Calculated properties

crystal  space group  case  method  remark  result  lab value
CuNi₂Sn  Fm3̄m, No. 225  -  optB88-vdW  -  ΔH_f -0.07 eV atom⁻¹  -
RuSi  P213  on the lattice of CoSi  PET-OMAD-S (machine-learned potential)  without LO-TO splitting  highest Γ-point phonon frequency 561 1/cm  -
Au5CuSn6  P-3m1  -  GGA-PBE  -  N(E) within ~0.4 eV of E_F 0.353 states/eV per atom  -
MoSe₈TiZr₂  P2/m, No. 10  -  LDA  -  volume per atom 21.4 Å³/atom  -
S  P3₁21, No. 152  -  GGA-PBE  -  Voigt–Reuss–Hill shear modulus 3.58 GPa; VRH Young's modulus 8.98 GPa; elastic tensor component C11 1.69 GPa; elastic tensor component C12 0.69 GPa; elastic tensor component C13 0.86 GPa  S (Fddd): Young's modulus 19.5 GPa; S (orthorhombic, Fddd): shear modulus 5.3 GPa (single crystal, 298 K, isotropic aggregate value)
normal spinel Al₂MgO₄  -  -  PBEsol+D3  -  volume per atom 9.5 Å³/atom  volume 9.42 Å³/atom (diffraction)
monoclinic Cr₃Te₄  -  spin-polarized, FM  optB88-vdW  doubtful: it includes the strain energy of another functional's geometry  ΔH_f -0.12 eV atom⁻¹  -
Co2PdFe  P21/m  -  GGA-PBEsol  -  theoretical density 9.773 g/cc; average nearest-neighbor distance ⟨d_NN⟩ 2.474 Å; a-axis lattice constant 5.161 Å; cell length b 2.593 Å; lattice parameter c 7.547 Å; conventional unit cell angle β 109.5 degrees  -